{"formula": "trigonal HfSc₂Ba₃O₉", "sg": "P3̄m1, trigonal", "xc": "rMS-RPBEl", "density of states within about 0.4 eV of the Fermi level [states/eV per atom]": 0.794}
{"formula": "orthorhombic ordered Ag₅AuIn₁.₅Ga₀.₅", "sg": "Pmmm, orthorhombic", "xc": "GGA-PBEsol", "remark": "doubtful", "density of states within about 0.4 eV of the Fermi level [states/eV per atom]": 0.347}
{"formula": "Mg4La2AuAg", "sg": "Amm2", "xc": "r2SCAN meta-GGA", "density of states within about 0.4 eV of the Fermi level [states/eV per atom]": 0.596}
{"formula": "rhombohedral MnTe", "sg": "R3̄m, rhombohedral", "xc": "DFT-LDA", "density of states within about 0.4 eV of the Fermi level [states/eV per atom]": 0.558, "largest spin moment on one atom [μB]": 3.814, "measured": "MnTe (NiAs type, P63/mmc): ordered moment = 5 μB (for Mn)"}
{"formula": "Fe2Co9Pd", "sg": "P3m1", "case": "-2% uniaxial strain along [0001]", "xc": "GGA-PBEsol", "remark": "doubtful", "density of states within about 0.4 eV of the Fermi level [states/eV per atom]": 1.161, "spin polarisation near the Fermi level [%]": -34.28}
{"formula": "orthorhombic SnCdP₂", "sg": "Amm2, orthorhombic", "xc": "GGA-PBEsol", "remark": "doubtful: it relaxed to a cell whose proportions differ from the given one's by over 8%", "density of states within about 0.4 eV of the Fermi level [states/eV per atom]": 0.163, "energy relative to the I-42d order [meV/atom]": 71.61}
{"formula": "monoclinic Sn₂TiWSe₈", "sg": "C2/m, monoclinic", "case": "(001) biaxial strain, ε = +0.5%", "xc": "GGA-PBEsol", "remark": "doubtful: the average over energy may be far from the value at the Fermi level itself, and can even change the other way", "density of states within about 0.4 eV of the Fermi level [states/eV per atom]": 0.468}
{"formula": "orthorhombic BiPTe", "sg": "Pnma, orthorhombic", "xc": "TPSS", "density of states within about 0.4 eV of the Fermi level [states/eV per atom]": 0.195}
{"formula": "PuIn2", "sg": "Cmmm", "xc": "GGA-PBEsol", "remark": "not the ground state", "density of states within about 0.4 eV of the Fermi level [states/eV per atom]": 2.472, "largest spin moment on one atom [μB]": 5.065}
{"formula": "triclinic Tl₂AuAgTe₈", "sg": "P1̄, triclinic", "xc": "HSE06 hybrid DFT", "density of states within about 0.4 eV of the Fermi level [states/eV per atom]": 0.355}
{"formula": "orthorhombic AlPt₂", "sg": "Pmma, orthorhombic", "case": "-3% (100) biaxial strain, out-of-plane dimension fixed", "xc": "r2SCAN meta-GGA", "density of states within about 0.4 eV of the Fermi level [states/eV per atom]": 0.214, "energy relative to the unstrained cell [meV/atom]": 48.56, "mean in-plane stress, positive in tension [GPa]": -19.28}
{"formula": "monoclinic Pt₃SnSe₈", "sg": "C2/m, monoclinic", "case": "+1.12% shear deformation between [010] and [100]", "xc": "rev-vdW-DF2", "remark": "doubtful: it relaxed to a cell whose proportions differ from the given one's by over 8%", "density of states within about 0.4 eV of the Fermi level [states/eV per atom]": 0.234, "energy relative to the unstrained cell [meV/atom]": 0.206, "shear stress [GPa]": 0.268}
{"formula": "V7Pd9", "sg": "I4/mmm", "xc": "HSE06 hybrid DFT", "density of states within about 0.4 eV of the Fermi level [states/eV per atom]": 0.657}
{"formula": "monoclinic Ti₃Se₅", "sg": "C2/c, monoclinic", "xc": "GGA-PBEsol", "density of states within about 0.4 eV of the Fermi level [states/eV per atom]": 0.631}
{"formula": "rhombohedral Ni₉TiZrY", "sg": "R3m, rhombohedral", "case": "(0001) biaxial strain, ε = +2%", "xc": "GGA-PBEsol", "density of states within about 0.4 eV of the Fermi level [states/eV per atom]": 1.102, "energy relative to the unstrained cell [meV/atom]": 10.60, "mean in-plane stress, positive in tension [GPa]": 6.297}
{"formula": "Co8BC3", "sg": "C2/m", "case": "spins ferromagnetic", "xc": "SCAN+rVV10", "density of states within about 0.4 eV of the Fermi level [states/eV per atom]": 0.720, "spin polarisation near the Fermi level [%]": -45.73, "largest spin moment on one atom [μB]": 0.715}
{"formula": "tetragonal Ni₂RuTi₂Si₅", "sg": "P4mm, tetragonal", "xc": "GGA-PBEsol", "density of states within about 0.4 eV of the Fermi level [states/eV per atom]": 0.440, "energy relative to the P4/mmm order [meV/atom]": -3.215}
{"formula": "rhombohedral Zn₈Y₃Ca", "sg": "R3m, rhombohedral", "case": "fixed CaY₃Al₈ cell", "xc": "r2SCAN meta-GGA", "remark": "doubtful: the average over energy may be far from the value at the Fermi level itself, and can even change the other way", "density of states within about 0.4 eV of the Fermi level [states/eV per atom]": 0.544}
{"formula": "orthorhombic CuAg₂AsSe₄", "sg": "Fmm2, orthorhombic", "xc": "GGA-PBEsol", "density of states within about 0.4 eV of the Fermi level [states/eV per atom]": 0.441, "energy relative to the I-4 order [meV/atom]": 24.73}
{"formula": "cubic GaV₄S₈", "sg": "F4̄3m, cubic", "case": "(001) biaxial strain, ε = -0.75%", "xc": "r2SCAN meta-GGA", "density of states within about 0.4 eV of the Fermi level [states/eV per atom]": 0.650, "energy relative to the unstrained cell [meV/atom]": 0.988, "mean in-plane stress, positive in tension [GPa]": -1.190}
{"formula": "orthorhombic Pd₃V", "sg": "Fmmm, orthorhombic", "xc": "TPSS", "density of states within about 0.4 eV of the Fermi level [states/eV per atom]": 0.820, "largest spin moment on one atom [μB]": 0.945}
{"formula": "CoAl2SO8", "sg": "Cmmm", "case": "-0.8% biaxial strain in the (001) plane", "xc": "GGA-PBEsol", "density of states within about 0.4 eV of the Fermi level [states/eV per atom]": 0.234, "spin polarisation near the Fermi level [%]": -60.05, "largest spin moment on one atom [μB]": 0.670, "energy relative to the unstrained cell [meV/atom]": 1.598, "mean in-plane stress, positive in tension [GPa]": -3.517}
{"formula": "trigonal Y₃Al₉N₂", "sg": "P3̄m1, trigonal", "case": "fixed Al₉In₃N₂ cell", "xc": "HSEsol", "density of states within about 0.4 eV of the Fermi level [states/eV per atom]": 0.348}
{"formula": "tetragonal V₂ZnO₄", "sg": "I4₁/amd, tetragonal", "case": "under 6 GPa", "xc": "r2SCAN meta-GGA", "density of states within about 0.4 eV of the Fermi level [states/eV per atom]": 0.448, "largest spin moment on one atom [μB]": 1.663, "measured": "V2ZnO4 (I41/amd) at ambient pressure: ordered moment = 0.65 μB (for V, 1.8 K, neutron powder diffraction)"}
{"formula": "AuAgSn4", "sg": "P4/mmm", "xc": "GGA-PBEsol", "density of states within about 0.4 eV of the Fermi level [states/eV per atom]": 0.468}
{"formula": "rhombohedral Al₃VZr₂", "sg": "R3̄m, rhombohedral", "case": "magnetic ordering: ferromagnetic", "xc": "WC", "density of states within about 0.4 eV of the Fermi level [states/eV per atom]": 0.906, "spin polarisation near the Fermi level [%]": -0.45, "largest spin moment on one atom [μB]": 0.135}
{"formula": "Nb5Sn3C", "sg": "P63/mcm", "xc": "r2SCAN meta-GGA", "density of states within about 0.4 eV of the Fermi level [states/eV per atom]": 0.563}
{"formula": "orthorhombic InZr₆Hf", "sg": "Amm2, orthorhombic", "case": "-1.6% [001] uniaxial strain", "xc": "HSE12s", "density of states within about 0.4 eV of the Fermi level [states/eV per atom]": 0.992}
{"formula": "Nb3ReS8", "sg": "P-6m2", "xc": "rev-vdW-DF2", "density of states within about 0.4 eV of the Fermi level [states/eV per atom]": 0.673}
{"formula": "tetragonal Al₁₁Ti₅", "sg": "P4mm, tetragonal", "case": "uniaxial ε_[110] = +3.6%, ε⊥ = 0", "xc": "BEEF-vdW", "density of states within about 0.4 eV of the Fermi level [states/eV per atom]": 0.506, "energy relative to the unstrained cell [meV/atom]": 12.75, "uniaxial stress, positive in tension [GPa]": 7.072}
{"formula": "Co2Au10InSn3", "sg": "Cm", "case": "spins alternating (110) planes", "xc": "GGA-PBEsol", "density of states within about 0.4 eV of the Fermi level [states/eV per atom]": 0.606, "largest spin moment on one atom [μB]": 1.128, "energy relative to the ferromagnetic start [meV per Co atom]": 7.45}
{"formula": "B2 CoSi", "case": "magnetic ordering: ferromagnetic", "xc": "rVV10", "density of states within about 0.4 eV of the Fermi level [states/eV per atom]": 0.664, "spin polarisation near the Fermi level [%]": -46.10, "largest spin moment on one atom [μB]": 0.638}